Within PBEsol, Sn6GeSi3 [No. 8] is found to have a volume of 28 Å³ per atom. CdHgS2 [No. 160] (-2.4% biaxial strain in the (0001) plane) was studied in PBE, where its volume equals 26 Å³ per atom. Within PBEsol, NbRu4MoC6 [P-6m2] (+1.5% uniaxial strain along [0001]) is found to have a volume of 10 Å³ per atom. PbHfO3 [No. 87] was studied in PET-OMAD-S (machine-learned potential), where its volume equals 17 Å³ per atom. Experiment gives PbHfO3 (Pbam) a volume of 13.97 Å³/atom (diffraction). Within PBEsol, Lu2RhCoC2 [No. 47] (+1.5% biaxial strain in the (100) plane) is found to have a volume of 15 Å³ per atom. Within PBE, cubic ZrN is found to have a volume of 12 Å³ per atom. As measured, it has a volume of 11.99 Å³/atom (diffraction). Within PBEsol, GeTi2O6 [No. 21] is found to have a volume of 19 Å³ per atom. Within PBE, SiGa [I-4m2] is found to have a volume of 17 Å³ per atom.